DFT results

Compound & Symmetry & System & Theory & Remark & Result & expt. \\
\hline
WMo3 & P4/mmm & neutral Mo-on-W antisite, 32-atom cell & DFT (PBEsol) & - & mean outward shift of the defect site's first shell of neighbours -0.003 Å; largest shift of a host atom 0.003 Å & - \\
rock-salt HfN & Fm-3m, no. 225 & - & r2SCAN meta-GGA & - & Poisson's ratio (Hill average) 0.255; longitudinal speed of sound in a polycrystal 6.117 km/s; transverse speed of sound in a polycrystal 3.510 km/s; elastic Debye temperature 514.6 K & Poisson's ratio 0.25 (cubic), Debye temperature 421 K (B1, calorimetric, computed per mole of metal atoms, not per mole of all atoms, low-temperature specific heat) \\
strontium palladium arsenide SrPd2As2 & I4/mmm, no. 139 & (100) surface, 6.5 Å film & DFT-LDA & - & density of states within about 0.2 eV of the Fermi level 0.474 states/eV per atom & - \\
α-SnO & - & freestanding sheet, 2 layers & DFT-LDA & - & electron affinity 3.72 eV & SnO (P4/nmm): electron affinity 3.8 eV (printed film about 4 nm thick, UPS) \\
Ba1 O6 Pb1 Sr1 Zr1 & F-43m, no. 216 & - & DFT (PBE) & - & highest zone-centre vibration of the computed cell 747.5 cm⁻¹ & - \\
C3 N1 Ti4 & Pm-3m, no. 221 & neutral carbon interstitial, 32-atom cell, from the pure elements & SevenNet-0 (machine-learned potential) & - & formation energy 3.03 eV & - \\
Ti3CN2 & Immm & - & DFT (PBEsol) & - & lattice constant a 2.992 Å; lattice constant b 4.227 Å; lattice constant c 8.996 Å; density 5.360 g/cm³; mean distance to the nearest neighbour 2.110 Å; shortest distance between two atoms 2.107 Å & - \\
Sn5Sb & Cm & (010) surface, 9.1 Å film & rev-vdW-DF2 & doubtful & density of states within about 0.2 eV of the Fermi level 0.498 states/eV per atom & - \\
Bi2 Ge1 S2 Te2 & R3m, no. 160 & - & HSEsol & - & computed smallest direct gap 1.282 eV & - \\
Au-Ga compound AuGa & - & (001) slab, about 10 Å thick, with Zn for the outermost Ga & DFT (PBE) & - & work function 4.27 eV & - \\
strontium gold silicide SrAuSi3 & I4mm, no. 107 & (100) surface, 4.4 Å film & r2SCAN meta-GGA & - & work function 4.08 eV & - \\
ordered Sn0.5Ge0.5BiSbS4 & R3m, no. 160 & - & DFT-LDA & doubtful: it includes the strain energy of another functional's geometry & formation energy -0.37 eV/atom & - \\
lithium aluminum gallium oxide Li3AlGa2O6 & C2/m, no. 12 & - & HSE06@PBE & - & computed smallest direct gap 3.538 eV & - \\
beta-Si3N4 & - & (0001) surface, 5.8 Å film & DFT (PBE) & - & ionization potential 5.96 eV & - \\
I1 O1 Y1 & P4/nmm, no. 129 & freestanding sheet, 3 layers & HSE06@PBE & - & ionization potential 6.85 eV & - \\
Fe-Ga compound Fe3Ga & - & (110) slab, about 8 Å thick & DFT (PBEsol) & - & magnetic moment 1.67 μB/atom & - \\
Mn3NiF8 & P2/m & neutral Ni-on-Mn antisite (site 2 of 2), 24-atom cell, from the pure elements & DFT (PBEsol) & doubtful & formation energy 1.66 eV & - \\
ilmenite NiTiO3 & - & (0001) surface, 9.0 Å film & DFT (PBE) & not the ground state & largest spin moment on one atom 1.484 μB & - \\
ordered InP0.5Sb0.5 & R3m, no. 160 & - & DFT (PBE) & - & lowest optical phonon at the zone centre (negative if imaginary) 40.92 cm⁻¹ & - \\
C40 NbSi2 & - & - & PW91 & doubtful: it includes the strain energy of another functional's geometry & formation energy -0.50 eV/atom & formation enthalpy -0.4774 eV/atom \\
zirconium oxide ZrO2 & Pca2_1, no. 29 & - & PET-OMAD-S (machine-learned potential) & - & volume 11.2 Å³/atom & volume 11.28 Å³/atom (diffraction) \\
ordered In0.2Al0.8P0.4As0.6 & R3m, no. 160 & (11-20) surface, 8.0 Å film & DFT (PBE) & - & ionization potential 5.48 eV & - \\
Al2PAs & R3m & (11-20) surface, 9.9 Å film & DFT-LDA & - & electron affinity 4.71 eV & - \\
Al1 B1 N2 & Cm, no. 8 & neutral boron-site vacancy (site 2 of 2), under -0.5% of biaxial strain in the (001) plane (on the ordered crystal's own axes), 32-atom cell, from the pure elements & RPBE & doubtful: it includes the strain energy of another functional's geometry & formation energy 7.65 eV & - \\
Ti-Ru-Cu compound TiRu2Cu & P4/mmm, no. 123 & (110) surface, 8.7 Å film & PW91 & doubtful: it includes the strain energy of another functional's geometry & surface energy 1.77 J/m2 & - \\
ordered In0.5Ga0.25Al0.25As & Cm, no. 8 & (010) surface, 8.4 Å film & DFT (PBE) & - & ionization potential 5.04 eV & - \\
Mo2WO9 & P-3m1 & - & DFT (PBEsol) & - & highest zone-centre vibration of the computed cell 1012 cm⁻¹ & - \\
anti-CdI2-type Ti2O & P-3m1 & (11-20) surface, 7.4 Å film & DFT (PBE) & doubtful: it includes the strain energy of another functional's geometry & surface energy 2.14 J/m2 & - \\
HfZrTiN3 & Imm2 & - & revPBE & doubtful: it includes the strain energy of another functional's geometry & formation energy -1.56 eV/atom & - \\
CuPt-type In0.5Al0.5P & - & zinc-on-indium substitution, 1 in 7 & DFT (PBE) & - & substitution energy 0.53 eV & - \\
Ga5AlPN2As3 & Pm & - & PET-MAD-S 1.6 (machine-learned potential) & - & shear modulus (Hill average) 51.85 GPa; Young's modulus (Hill average) 130.5 GPa; highest zone-centre vibration of the computed cell 528.6 cm⁻¹; energy of mixing from Ga5AlP3As3 and Ga5AlN3As3 in the Pm structure 74.14 meV/atom; Poisson's ratio (Hill average) 0.259; Vickers hardness (empirical estimate) 7.829 GPa & - \\
ordered Ta0.5Nb0.5Al3 & C2/m, no. 12 & neutral tantalum-on-aluminum antisite (next to 8 Al, 1 Nb and 3 Ta), 24-atom cell, from the pure elements & PET-OMat-S (machine-learned potential) & - & formation energy 1.28 eV & - \\